Simulation summary

Crystal, Symmetry, Case, Theory, Remark, Result, experiment
VSnSe3S, -, "atomically thin sheet, -0.8% equibiaxial in-plane strain", PBEsol, -, E_vac − EF 5.39 eV, -
Li, Fm-3m, -, PBE, -, mass per unit volume 0.569 g/cc; average nearest-neighbour interatomic distance 3.060 Å; unit cell dimension a 4.327 Å; average distance from the Li site to its 12 nearest neighbors 3.060 Å, "density 0.5445 g/cm³ (ccp, 78 K), a = 4.388 Å (γ, cF4, cold worked below 72 K)"
Ru2CoPd, No. 123, -, PBE, -, density of electronic states g(E) within roughly 0.2 eV on either side of the Fermi level 1.371 states/eV per atom; average band velocity magnitude at EF 3.270 10⁵ m/s; DOS spin polarization near EF -5.05 %; max. atomic spin moment ms 1.103 μB, -
Pb2NbTiO6, No. 123, biaxially strained by +2.4% in the (110) plane, PBEsol, -, V/N 13.0 Å3/atom, -
CuNi7, No. 225, -, revPBE, -, net magnetic moment μ 0.49 μB/atom, -
B4 MgO, -, under 6 GPa pressure, PET-OMAD-S (machine-learned potential), -, V/N 10.7 Å3/atom, MgO (Fm-3m) at ambient pressure: volume 9.44 Å³/atom (diffraction)
Sr2ZrRuO6, No. 123, P4/mmm symmetry prior to optimization, r2SCAN, doubtful: it includes the strain energy of another functional's geometry, formation energy per atom -2.77 eV per atom, -
Se, No. 221, -, PBE+D3(BJ), -, density of electronic states g(E) within roughly 0.2 eV on either side of the Fermi level 0.486 states/eV per atom; average band velocity magnitude at EF 16.11 10⁵ m/s; E − E(P3221) 109.6 meV/atom, -
CuIn4AuSn4, No. 5, biaxially strained by +0.75% in the (001) plane, PBE+D3, "doubtful: the k-mesh, or the interpolation on it, may be too coarse", density of electronic states g(E) within roughly 0.2 eV on either side of the Fermi level 0.377 states/eV per atom, -
Sn2CGe, No. 156, -, r2SCAN, -, V/N 22.0 Å3/atom, -
ordered Na0.5Li0.5TaO3, No. 155, -, MACE-MPA-0 (machine-learned potential), -, second-order elastic constant C44 80.18 GPa; ν (Hill average) 0.246; vL (polycrystal) 6.049 km/s; shear sound speed (polycrystalline) 3.510 km/s; Debye temperature (elastic) 511.8 K, -
ordered AlP0.5As0.5, No. 160, -, PBE, -, compression modulus 75 GPa, -